Simulation summary

MACE-MPA-0 (machine-learned potential) predicts that GaFe2B2 [#65] has a V/N of 9 Å³/atom.

PBE+D3 gives InAlO3 [#161] (remark: doubtful: it includes the strain energy of another functional's geometry) a formation energy of -2.3 eV/atom.

DFT-PBEsol predicts that SiO2 [Ima2] has a θD from elastic constants of 397.2 K. When SiO2 (amorphous) is measured, the Debye temperature is 498.5 K (298 K, from elastic constants, ultrasonic pulse).

RPBE gives bridgmanite (MgSiO3) (remark: doubtful: it includes the strain energy of another functional's geometry) an E − E(Pbcn) of 266.5 meV/atom.

DFT-PBE gives Ta5ZrC6 [#164] ((0001) biaxial strain, ε = -3%) a lattice parameter a of 3.096 Å, a length of lattice vector c of 15.98 Å, a mass per unit volume of 13.38 g/cm³, a ⟨dNN⟩ of 2.217 Å, a min. Ta–1NN distance of 2.198 Å and a longest Ta–neighbour distance in the first coordination sphere of 2.226 Å.

DFT (LDA) predicts that CdSnS2 [R3m] (+0.75% uniaxial strain along [1-100]) has a reciprocal of the direction-averaged inverse hole effective mass of 0.220 m_e, an elastic strain energy of 0.155 meV/atom and a σ (uniaxial, tension positive) of 0.267 GPa.

DFT-PBEsol predicts that Ga2ScYO6 [#14] has a CBM effective mass of 0.38 m_e.

PET-OMat-S (machine-learned potential) gives NiCoTi2Si2 [#11] (remark: without LO-TO splitting) a highest-frequency Γ mode without LO–TO splitting of 428 cm-1.

DFT-PBE predicts that SnSi11 [#8] has an average of the 4 shortest interatomic distances from the Sn site of 2.561 Å.

DFT-PBE predicts that Ga4CaO7 [#15] (-2% [001] uniaxial strain) has a lattice parameter a of 13.33 Å, a b-axis lattice constant of 9.289 Å, a length of lattice vector c of 5.574 Å, a mass per unit volume of 4.274 g/cm³, a ⟨dNN⟩ of 1.888 Å and a min. Ga–1NN distance of 1.825 Å.

DFT-PBEsol predicts that CeBaNaSbO6 [#216] (-0.5% [111] uniaxial strain) has an elastic strain energy of 0.028 meV/atom and a σ (uniaxial, tension positive) of -0.420 GPa.

DFT-PBE gives Al2BiLaO6 [#121] ((001) biaxial strain, ε = +3.6%) a calculated electronic band gap of 2.4 eV.

DFT-PBEsol gives chalcopyrite GaCuSe2 ((001) biaxial strain, ε = +0.8%) (remark: without LO-TO splitting) a highest-frequency Γ mode without LO–TO splitting of 240 cm-1. In experiments on unstrained GaCuSe2 (I-42d), the highest zone-centre phonon is 257 cm⁻¹ (polarised infrared reflectivity).

DFT-PBEsol gives ZrHfSe4 [#125] a calculated electronic band gap of 0.3 eV.

DFT-PBE gives AlGa2InO6 [#8] a reciprocal of the direction-averaged inverse hole effective mass of 3.056 m_e.

PET-OMat-S (machine-learned potential) gives Ga5In2As2Sb5 [#8] (remark: without LO-TO splitting) a highest-frequency Γ mode without LO–TO splitting of 224 cm-1.

DFT-r2SCAN gives Pb2ScNbO6 [P4/mmm] (remark: doubtful) a CBM effective mass of 0.47 m_e.

DFT-PBEsol gives Mn2TiB6 [#166] a magnetic moment of 0.4 μB per atom.

DFT-r2SCAN gives Cr3BiF12 [#229] a magnetic moment of 0.2 μB per atom.

rev-vdW-DF2 gives WMoTe4 [#187] (remark: doubtful) a reciprocal of the direction-averaged inverse hole effective mass of 1.431 m_e.

DFT-PBEsol gives SnGe3Se4 [#8] a lattice parameter a of 11.38 Å, a b-axis lattice constant of 7.985 Å, a length of lattice vector c of 4.048 Å, a mass per unit volume of 5.891 g/cm³ and a ⟨dNN⟩ of 2.696 Å.

DFT (LDA) gives RbKH4N2 [Pm] (-0.75% uniaxial strain along [100]) a V/N of 13 Å³/atom.

PBE+D3(BJ) predicts that Ga2TeSe [#187] (-1% [1-100] uniaxial strain) has a lattice parameter a of 3.910 Å, a length of lattice vector c of 16.26 Å, a mass per unit volume of 5.306 g/cm³, a ⟨dNN⟩ of 2.507 Å, a min. Te–1NN distance of 2.631 Å and a longest Te–neighbour distance in the first coordination sphere of 2.636 Å.

DFT-r2SCAN predicts that Ta2O5 [#65] (+1.6% [100] uniaxial strain) has a lattice parameter a of 3.907 Å, a b-axis lattice constant of 12.95 Å, a length of lattice vector c of 3.862 Å, a mass per unit volume of 7.511 g/cm³, a ⟨dNN⟩ of 1.942 Å and a min. O–1NN distance of 1.903 Å. Measurements on unstrained Ta2O5 (phase not stated) find a density of 8.2 g/cm³ (printed as specific gravity).

GLLB-SC predicts that MgGeN2 [#166] has a reciprocal of the direction-averaged inverse hole effective mass of 0.759 m_e.

DFT-PBEsol gives MgGeO3 [#155] (remark: without LO-TO splitting) a highest-frequency Γ mode without LO–TO splitting of 705 cm-1. Experimentally, MgGeO3 (R-3) has a highest zone-centre phonon of 719 cm⁻¹ (powder, 293 K, Raman spectroscopy).

DFT-PBEsol predicts that CoIrRuW [#47] (-0.75% [100] uniaxial strain) has a lowest zone-center optical phonon frequency (negative if imaginary) of 99.21 cm-1.

SevenNet-0 (machine-learned potential) predicts that Al2YLaO6 [#121] (+2.4% [110] uniaxial strain) has a V/N of 11 Å³/atom.

DFT (LDA) gives Sb2Te3 [#166] (remark: doubtful: it includes the strain energy of another functional's geometry) an E − E(C2/m) of -58.84 meV/atom.

DFT-PBEsol gives Al2NP [#156] ((0001) biaxial strain, ε = -2.4%) a lowest zone-center optical phonon frequency (negative if imaginary) of 142.7 cm-1.

DFT-PBE predicts that LuScSi2O7 [C2] (-1.5% uniaxial strain along [100]) has a V/N of 12 Å³/atom.

DFT (LDA) predicts that Sn2VS6 [#164] ((0001) biaxial strain, ε = +2%) has a calculated electronic band gap of 0.0 eV.